orthorhombic BiInS$_2$Te [Imm2, No. 44] was studied in PET-OMAD-S (machine-learned potential), where its V/N equals 32.7 A^3/atom.
ZnWO3 [C2/m] was studied in DFT (PBE), where its V/N equals 11.7 A^3/atom.
Within DFT-LDA, ε-InSe [P-6m2] is found to have a V/N of 27.7 A^3/atom.
Within DFT (PBEsol), cubic ScAlN$_2$ [Fd$\bar{3}$m, No. 227] is found to have a V/N of 9.7 A^3/atom.
Within PET-OMAD-S (machine-learned potential), CuPt-ordered InGaP$_2$ [R3m, No. 160] (biaxially strained by +2% in the (0001) plane) is found to have a V/N of 23.4 A^3/atom.
hexagonal Ge$_3$Si [P$\bar{6}$m2, No. 187] (-1.5% strain applied along the [0001] axis) was studied in DFT-LDA, where its V/N equals 21.6 A^3/atom.
Within DFT (r2SCAN), delafossite CuAlO$_2$ [R$\bar{3}$m, No. 166] is found to have a V/N of 9.9 A^3/atom. Measurements on it find a volume of 10.04 Å³/atom (diffraction).
Within DFT (PBE), trigonal CdZn$_3$Se$_4$ [P3m1, No. 156] is found to have a V/N of 25.0 A^3/atom.